Computed values

## cesium silver yttrium fluoride Cs2AgYF6 (space group Fm-3m, #225), neutral antisite yttrium on the silver sublattice (Y_Ag), supercell size: 40 atoms
LDA results
remark: doubtful
net spin moment of the cell: 0.250 μB
largest spin moment on one atom: 0.072 μB

## ordered Hg0.8Zn0.2Se0.2Te0.8 (space group R3m, #160)
Stillinger-Weber (force field) results
elastic constant C44: 13.76 GPa

## NaAgTe (space group P4/nmm), neutral Na vacancy, 24-atom cell, from the pure elements
PBE+D3(BJ) results
remark: doubtful: it includes the strain energy of another functional's geometry
defect formation energy: 2.12 eV

## chalcopyrite AgGaSe2
PBE results
volume: 25.7 Å³/atom
lab value: volume 24.26 Å³/atom (diffraction)

## ordered PbMo0.5W0.5O4 (space group I-4, #82)
PBEsol results
hole mass (harmonic mean over directions): 1.366 m_e
shear modulus (Hill average): 26.02 GPa
Young's modulus (Hill average): 69.93 GPa
highest zone-centre vibration of the computed cell: 896.4 cm⁻¹
energy of mixing from PbMoO4 and PbWO4 in the I41/a structure: 0.192 meV/atom
Poisson's ratio (Hill average): 0.344

## 2H-VS2 (space group P63/mmc), sheet, 2 layers
LDA results
remark: doubtful
cleavage energy: 0.42 J/m2

## Zn2SSe (space group R3m), neutral Se vacancy, 28-atom cell, from the pure elements
r²SCAN results
defect formation energy: 3.54 eV

## ScGaN2 (space group P3m1), (11-20) surface, 6.8 Å film
PBE results
ionization energy: 4.43 eV

## yttrium scandium silicide Y2Sc2Si3 (space group P-6m2, #187)
r²SCAN results
remark: without LO-TO splitting
top optical phonon: 358 cm-1

## α-Sr2VO4 (space group I4/mmm, #139), (001) facet, 19.2 Å slab
PBEsol results
calculated band gap: 0.00 eV
lab value: Sr2VO4 (I4/mmm): band gap 0.2 eV (film, optical conductivity)

## willemite-II Si3N4, neutral missing nitrogen atom (v_N), 28-site supercell, μ_N at the N-rich limit
MACE-MPA-0+D3(BJ) (machine-learned potential) results
defect formation energy: 4.63 eV

## TiSiC2 (space group P3m1, #156), nitrogen at the carbon position (N_C) (site 6 of 6), site fraction 1/24
PBEsol results
lattice constant a: 3.173 Å
lattice constant c: 15.85 Å
mean distance from the doped site to its 4 nearest neighbours: 1.947 Å
change in volume per atom: -0.453 %